We ran HSE06 on r2SCAN geometries on an O atom (bonded to 1 In and 2 Zn; to 2 In and 2 Zn without the defect; 2.00 Å from the defect) at interstitial H (charge -1; as a hydroxyl; nearest metals In at 2.5 Å, Zn at 2.7 Å, In at 2.8 Å, In at 2.8 Å and In at 3.1 Å) in amorphous In-Ga-Zn oxide (In:Ga:Zn = 2:1:3) (remark: such values missed their lab check; a learned potential made the glass; it may ionize in a larger cell; metals trap two of the electrons, and in HSE06 such forms are almost never as stable as charge +1; includes a lasting rearrangement of the glass) and found that its nuclear quadrupole coupling constant C_Q of ¹⁷O is 4.59 MHz.

We ran HSE06 on r2SCAN geometries on a Zn atom (bonded to 4 O at 1.90 to 2.07 Å) in amorphous In-Ga-Zn oxide (In:Ga:Zn = 1:1:4) (defect-free, quenched sample 3) (remark: such values missed their lab check; a learned potential made the glass; the sign means little, as η is near 1) and found that its C_Q (e²qQ/h) of ⁶⁷Zn is -22.7 MHz.

We ran HISS on interstitial Si in alpha-quartz SiO2 in P3221 (net spin 0 μB at charge +4 and 1 μB at charge +3, in a metastable form at charge +4) (remark: one charge is never the lowest (negative U); an unsure charge correction; one vibration describes it poorly; such values missed their lab check) and found that its SHR in charge state +4, from the geometry of charge state +3 is 99, its ħω_eff, charge state q = +4, along the +4/+3 configuration coordinate is 32 meV, its SHR in charge state +3, from the geometry of charge state +4 is 150, its ħω_eff, charge state q = +3, along the +4/+3 configuration coordinate is 19 meV and its full width at half maximum of the emission band at 0 K for electron capture at charge +4 is 0.51 eV.

We ran transition-state theory on r2SCAN+rVV10 on the reaction CoCp(CO)2 → C7H4CoO2* + H* (by C-H scission; CoCp(CO)2 = dicarbonyl(cyclopentadienyl)cobalt) at a full inhibitor layer of (dimethylamino)trimethylsilane (bound by SiMe3(NMe2) → SiC5H14N* + ½ H2; 1.9 per nm²) on bare Ru(0001) (1.57 nm² cell, gas at 10 Pa) (remark: not checked against measurements; from a constrained structure, not a true saddle; the inhibitors move aside, over an unknown barrier; the rate leaves out the wait in a deeper state, so may be far too fast; the top may be a constrained point on the way into the layer; with estimated vibrations) and found that its Arrhenius Ea of the reaction from the adsorbed state at 250 °C is 0.71 eV, its log₁₀ of the Arrhenius prefactor for the surface reaction starting from the adsorbed state, in s⁻¹, at 250 °C is 12.0, its lg(k/s⁻¹) for the reaction starting from the adsorbed state, 250 °C is 5.2, its log10 kr (reverse reaction, kr in s⁻¹) at 250 °C is -10.1 and its log10 of the reaction probability at 250 °C is -9.0.

We ran r2SCAN on one Sn interstitial in carbon-doped oxide (SiCOH) with one in four bridges being CH2 (charge state 0, ground-state site in each structural model, averaged over models) (remark: the glass is a bond-switching model) and found that its Bader partial charge of tin is 0.97 e and its total spin magnetic moment is 0 Bohr magnetons.

We ran r2SCAN on r2SCAN+rVV10 geometries on a surface Mo atom (bonded to O and 10 Mo, and to O of the adsorbate; 1.1 Å below the adsorbate-free surface's top heavy atom) beside intact adsorbed HCOOH on Mo(110) slab with a p(2×1) array of O adatoms in threefold-coordinated hollows (½ monolayer) (surface concentration Γ = 0.89 nm⁻²) (remark: at best metastable, as a reacted form is lower) and found that its Bader charge on Mo in the ground state is 0.51 e and its atoms-in-molecules (AIM) charge on Mo with the core vacancy present and its charge counted is 0.07 e.

We ran harmonic transition-state theory on rev-vdW-DF2 on the reaction CH3OH* → CH3* + OH* on Si-terminated NiSi2(111) (remark: this method missed its lab check on barriers) and found that its decadic logarithm of the forward rate coefficient in s⁻¹ at 200 °C is 5.7, its decadic logarithm of the forward rate coefficient in s⁻¹ at 300 °C is 7.2, its decadic logarithm of the forward rate coefficient in s⁻¹ at 400 °C is 8.2, its log10 of the backward rate constant in site⁻¹ s⁻¹ at 300 °C and unit coverages is -11.9 and its log10 of the reactive uptake coefficient per gas-surface collision at T = 300 °C is -5.1.

We ran transition-state theory on optB88-vdW//r2SCAN+rVV10 on the reaction O-H* + MoO2Cl2 → O-MoO2Cl* + HCl at a full inhibitor layer of chlorotrimethylsilane (bound by SiMe3Cl + H* → SiC3H9* + HCl; 2.7 per nm²) on OH-terminated amorphous Al2O3 (7.2 OH nm⁻²) (cell footprint 1.11 nm², gas pressure set to 10 Pa) (remark: not checked against measurements; one patch of a glass that a learned potential made; the slab has a lower form; with estimated vibrations) and found that its log10 of the net turnover frequency in s⁻¹ at 250 °C, neglecting competing reactions is -2.3, its log10 of the net turnover frequency in s⁻¹ at 400 °C, neglecting competing reactions is -2.1 and its log10 of the net turnover frequency in s⁻¹ at 550 °C, neglecting competing reactions is -1.9.

When the reaction S (adatom) + Ge (top layer) → S (top layer) + Ge (adatom) (an adatom's exchange into the top layer) on clean Ge-terminated Si(001)-(2×1) (2.36 nm² simulation cell) is calculated with rev-vdW-DF2//r2SCAN+rVV10 (remark: not checked against measurements; a spin crossing wasn't calculated; its electronic state is in doubt), the E_act is 0.74 eV and the activation energy of the reverse reaction is 1.41 eV.

We ran rev-vdW-DF2 on a (001)-oriented surface of IrSi (iridium monosilicide) in Pnma (outer planes as cut: Ir/Ir/Si/Si at depths of 0.0/0.6/1.4/2.3 Å, axes: 5.6 × 3.3 × 6.3 Å) (remark: not checked against measurements) and found that its workfunction is 5.09 eV. In the lab, IrSi (Pnma) shows a work function of 5.08 eV (photoemission in UHV).

When a Ga atom (neighbours O at 1.84, 1.84 and 1.89 Å; H at 1.66 Å; nearest metal Ga at 3.12 Å; 1.66 Å from the defect) at an O vacancy holding one H (charge -1; as H on metal; the missing O was bonded to 1 In and 2 Ga; nearest metals Ga at 1.9 Å, Ga at 2.1 Å, In at 2.2 Å, In at 3.5 Å and Ga at 3.7 Å) in amorphous In-Ga oxide (In:Ga = 1:1) is calculated with LAK on r2SCAN geometries (remark: such values missed their lab check; a learned potential made the glass; metals trap two of the electrons, and in HSE06 such forms are almost never as stable as charge +1), the gallium-71 quadrupolar coupling C_Q is -13.7 MHz and the asymmetry parameter η of the electric field gradient tensor is 0.49.

When antipolar orthorhombic (Pbca) ZrO2 with Gd on 6.25% of the cation sites and compensating vacancies on 1.56% of the O sites (clamped to the polar phase's (001) plane at 0% biaxial strain, in its own lowest orientation, one quasi-random Zr30Gd2O63 cell) is calculated with r2SCAN+rVV10 (remark: not checked against measurements), the energy relative to the polar orthorhombic Pca2_1 film is -6.6 meV per formula unit.

We ran B2GP-PLYP-D3(BJ)//ωB97X-D3(BJ) on gaseous ZnH(NH2) (name: amidohydridozinc) (remark: not checked against measurements) and found that its vertical ionization energy is 9.20 eV and its adiabatic IP is 8.92 eV.

When the δ-Ni2Si(100) slab in which one Si atom 3.1 Å below the Ni-terminated surface is replaced by C (cell edges b₀ < a₀ < c₀) is calculated with BEEF-vdW on rescaled rev-vdW-DF2 geometries (remark: the same calculation in rev-vdW-DF2 missed its lab check on pure metals), the segregation energy relative to the equivalent site 3.5 Å below the surface (negative if this site is favored) is 0.08 eV.

We ran HSE06 on an N dangling bond (backed by two Si) with S in place of the N near the interface of Si4O5N2 on Si(001) (within non-crystalline Si4O5N2, 3.7 Å from interface no. 2) (remark: one site in one model; not checked against measurements) and found that its passivation reaction energy (negative if exothermic) exchanging atoms with orthorhombic S8 and N2 molecules (Fermi level at mid-gap of Si) is -1.34 eV.

When the gas-phase reaction LaFCl2 → LaCl2 + F is calculated with a collision-limit estimate on ωB97M-V//PBE0-D3(BJ) (remark: not checked against measurements), the upper-limit estimate of log10(k∞ / s⁻¹) at T = 200 °C is -57.9, the upper-limit estimate of log10(k∞ / s⁻¹) at T = 300 °C is -44.9 and the upper-limit estimate of log10(k∞ / s⁻¹) at T = 400 °C is -35.8.

We ran RPBE + transition-state theory with r2SCAN vibrations on Al on Ru's site paired with one Ru vacancy in RuAl in Pm-3m (remark: the same calculation in r2SCAN missed its lab check on diffusion in compounds; uses lower magnetic states in which it wasn't relaxed) and found that its log₁₀ of the defect's own diffusivity (cm²/s, not multiplied by defect concentration) at 300 °C is -22.0.

We ran optB88-vdW//r2SCAN+rVV10 on bis(ethylcyclopentadienyl)ruthenium adsorbed on a full inhibitor layer of 1-hexyne (bound by BuCCH → C6H9* + ½ H2; 6.1 per nm²), less one molecule per cell, on bare (111) face of copper (1.48 nm² periodic slab model) (remark: not checked against measurements) and found that its molecular adsorption energy (negative if bound) is -1.00 eV.

We ran ωB97M-V without VV10//ωB97X-D3(BJ) on gaseous RuCl2(CO)3 (name: tricarbonyldichlororuthenium) and found that its dipole moment μ is 5.35 D.

When Hf on Si's site in Si2ON2 in Cmc21 is calculated with G₀W₀@r2SCAN + r2SCAN relaxation energies (remark: spin-orbit coupling matters here, and is left out; less sure for a partly filled d or f shell; the host's gap may be too narrow; not converged with the cell's size; not checked against measurements), the trap level Et − Ev (0/-2) is 6.00 eV.

When NiSi (nickel monosilicide) in Pnma (MnP prototype, lattice parameters b < a < c, [100] compression with the remaining stresses relaxed to zero) is calculated with r2SCAN (remark: not well converged with the k-mesh, so an early peak may not be real), the true stress in compression at 12% strain is 31.9 GPa, the true stress in compression at 12.5% strain is 32.5 GPa, the true stress in compression at 12.8% strain is 32.1 GPa, the true stress in compression at 13% strain is 29.6 GPa and the true stress in compression at 14% strain is 34.1 GPa.

We ran HSE06 on Fe-for-Mo substitution in a freestanding 2H-phase MoSe2 monolayer (remark: a hybrid suits the metal reservoir poorly; not checked against measurements) and found that its formation energy for q = 0, chemical potentials from bcc Fe and bcc Mo is 3.28 eV.

When an adlayer of N(CH3)2 on Si-terminated Mo5Si3(110) (1.01 nm² cell) is calculated with rev-vdW-DF2, the work function Φ at 4.0 nm⁻² is 3.56 eV, the average Bader charge per adsorbate at a coverage of 4.0 nm⁻² is -0.61 e, the work function Φ at 5.0 nm⁻² is 3.37 eV, the average Bader charge per adsorbate at a coverage of 5.0 nm⁻² is -0.63 e, the work function Φ at 6.0 nm⁻² is 3.42 eV and the average Bader charge per adsorbate at a coverage of 6.0 nm⁻² is -0.61 e.

When ZrO2 (Pca2₁) ((111)-oriented film under -2% epitaxial (biaxial) strain, coherent polarization switching through the tetragonal phase) is calculated with HSE06 on r2SCAN+rVV10 geometries (remark: not checked against measurements), the switching barrier Eb is 29.2 meV per formula unit.

When dissociative ionization of gas-phase IF4 by electron impact to give IF3⁺ + F + 2e⁻ is calculated with B2GP-PLYP-D3(BJ)//ωB97X-D3(BJ) (remark: not checked against measurements), the thermodynamic threshold (T = 0 K) is 12.92 eV.

We ran harmonic transition-state theory on RPBE//rev-vdW-DF2 on the splitting of surface-bound Si2H6 into 2 surface-bound SiH3 fragments on silicon-terminated Mo3Si(110) (remark: an earlier saddle may be higher) and found that its log10 of the backward rate constant in site⁻¹ s⁻¹ at 300 °C and unit coverages is 5.5 and its log10 of the reactive uptake coefficient per gas-surface collision at T = 300 °C is -0.1.

When Pd3Ga7 in Im-3m (cell and coordinates from the r²SCAN meta-GGA) is calculated with PBEsol, the vF (Fermi-surface average) is 9.19 ×10⁵ m/s.

We ran r2SCAN ΔSCF on r2SCAN+rVV10 geometries on a Cl atom (in Cl2Si; bonded to Si, and to W of the surface) of reacted Si2Cl6 (split into ClSi (on W), Cl2Si (on W) and 3 × Cl (on W)) on bare W(110) (coverage 0.88 per nm²) (remark: not checked against measurements; other products may be lower) and found that its Cl 2p3/2 core-level shift (CLS) from Cl bound to Si in gas-phase Si2Cl6 after conversion to the vacuum scale by adding the adsorbate-free surface's work function is -2.96 eV, its Cl 2p3/2 CLS in the initial-state approximation, relative to Cl bonded to Si in gas-phase Si2Cl6, after addition of the adsorbate-free slab's work function is -0.16 eV and its final-state term of ΔBE(Cl 2p3/2) vs. Cl bonded to Si in gas-phase Si2Cl6, after adding the work function Φ of the adsorbate-free surface is -2.80 eV.

We ran ωB97M-V/SMD//B3LYP-D4 on the aqueous cleavage of the Ge-O bond of GeH3-OH by F⁻ (3 further explicit waters, etchant at 1 mol/L, associative path) (remark: this method missed its lab check) and found that its ΔE_elec of the reactant complex vs. separated reactants is -32.5 kJ mol⁻¹, its electronic energy of INT (adduct) relative to infinitely separated reactants is -20.5 kJ mol⁻¹ and its electronic energy of the post-reaction complex with respect to the separated reactants is -20.4 kJ mol⁻¹.

When the CsCl-type NiAl(110) / C54 TiSi2(001) junction (order: bottom to top, matched surface cells: 8:5, maximum strain: 1.9%, rotation of close-packed rows from the preceding crystal's: 24°, axis convention: a < b < c) is calculated with RPBE (remark: the same calculation in r2SCAN missed its lab check; an idealized interface), the work of adhesion (WoA) at the bottom NiAl/top TiSi2 interface is 2.25 J m-2.

We ran PBEsol on rescaled r2SCAN geometries (VASP) on substitutional Sb on the Si site at the (6,2) double Shockley stacking fault on the (0001) plane in SiC (silicon carbide) in P6_3mc (4H polytype, Zhdanov stacking sequence running towards the silicon face, in the +1 charge state) (remark: not checked against measurements; uncertain by about 0.01 eV from the potential step across the fault) and found that its segregation energy (on the site nearest the fault plane, negative if bound, from the bulk's hexagonal site, from the side of the polar fault on which the guest's energy is lower) is 0.115 eV and its segregation energy (on the lowest site near the fault, negative if bound, from the bulk's hexagonal site, from the side of the polar fault on which the guest's energy is lower) is 0.050 eV.

When dissociative electron attachment to gas-phase Mo(CO)(N2) producing Mo(N2)⁻ and CO is calculated with r2SCAN-D4//ωB97X-D3(BJ) (remark: not checked against measurements; a ground state's spin is unsure), the thermodynamic threshold (T = 0 K) is 1.33 eV.